Calculated properties

tetragonal BeHgGeSe₄ (I-4) by GGA-PBEsol (remark: without LO-TO splitting) → highest optical phonon frequency at Γ 492 1/cm
hexagonal TaNiP (P6₃/mmc) by GGA-PBEsol (remark: without LO-TO splitting) → highest optical phonon frequency at Γ 492 1/cm
tetragonal SrCu₂O₂ (I4₁/amd) by SevenNet-l3i5 (machine-learned potential) (remark: without LO-TO splitting) → highest optical phonon frequency at Γ 585 1/cm
orthorhombic TaNbRu₃ (Cmcm) by PET-MAD-S 1.6 (machine-learned potential) (remark: without LO-TO splitting) → highest optical phonon frequency at Γ 255 1/cm
tetragonal LaAgMo₂O₈ (I-4), under biaxial strain of +3% in the (001) plane, other dimensions fixed by GGA-PBEsol (remark: without LO-TO splitting) → highest optical phonon frequency at Γ 872 1/cm
MgCo2P2 (I4/mmm) by r²SCAN (remark: without LO-TO splitting) → highest optical phonon frequency at Γ 524 1/cm
tetragonal GaBAs₂ (P-4m2), at 3 gigapascals by r²SCAN (remark: without LO-TO splitting) → highest optical phonon frequency at Γ 631 1/cm
orthorhombic Ti₃Cu (Immm) by r²SCAN (remark: without LO-TO splitting) → highest optical phonon frequency at Γ 296 1/cm
orthorhombic BaAu₂GeSe₄ (I222) by PET-MAD-S 1.6 (machine-learned potential) (remark: without LO-TO splitting) → highest optical phonon frequency at Γ 260 1/cm
tetragonal CaTi₂Ir₂ (I4/mmm), at 5 gigapascals by r²SCAN (remark: without LO-TO splitting) → highest optical phonon frequency at Γ 316 1/cm
hexagonal TiCu₂ (P6/mmm) by DFT-LDA (remark: without LO-TO splitting) → highest optical phonon frequency at Γ 254 1/cm
tetragonal Ta₂Pd (I4/mmm) by HSE (remark: without LO-TO splitting) → highest optical phonon frequency at Γ 172 1/cm
trigonal MgLaAg₂Zn₂ (P-3m1) by HISS (remark: without LO-TO splitting) → highest optical phonon frequency at Γ 200 1/cm
cubic ordered Ba₀.₂₅Sr₀.₇₅O (Pm-3m) by HISS (remark: without LO-TO splitting) → highest optical phonon frequency at Γ 318 1/cm
tetragonal ZrTiNi₂Cu₂In₂ (P-4m2), at the lattice parameters of ZrTiPd₂Cu₂In₂ by r²SCAN (remark: without LO-TO splitting) → highest optical phonon frequency at Γ 198 1/cm
tetragonal ScAgTe₂ (P-42₁m) by GGA-PBEsol (remark: without LO-TO splitting) → highest optical phonon frequency at Γ 201 1/cm
tetragonal Cs₅AuI₄ (I4/mmm) by r²SCAN (remark: without LO-TO splitting) → highest optical phonon frequency at Γ 75 1/cm
tetragonal MnInSn (I4mm) by HSE (remark: without LO-TO splitting) → highest optical phonon frequency at Γ 157 1/cm
tetragonal VSe₂ (P4₂/mnm) by N12 (remark: without LO-TO splitting) → highest optical phonon frequency at Γ 326 1/cm
anatase HfO₂ (I4₁/amd), at 12 gigapascals by r²SCAN (remark: without LO-TO splitting) → highest optical phonon frequency at Γ 721 1/cm; vs observed: HfO2 (monoclinic, P21/c) at ambient pressure: highest zone-centre phonon 774 cm⁻¹ (highest Raman-active mode, Raman spectroscopy)
orthorhombic NbMo₄Si (Amm2) by r²SCAN (remark: without LO-TO splitting) → highest optical phonon frequency at Γ 308 1/cm
hexagonal SrLiBi (P-6m2) by GGA-PBEsol (remark: without LO-TO splitting) → highest optical phonon frequency at Γ 367 1/cm
3R-CuAlO₂, (10-10) biaxial strain, ε = +1.5% by GGA-PBEsol (remark: without LO-TO splitting) → highest optical phonon frequency at Γ 723 1/cm; vs observed: unstrained CuAlO2 (delafossite, R-3m): highest zone-centre phonon 767 cm⁻¹ (powder, Raman spectroscopy)
CsRbAgSb (Ama2), +3% biaxial strain in the (001) plane, other dimensions held by r²SCAN (remark: without LO-TO splitting) → highest optical phonon frequency at Γ 176 1/cm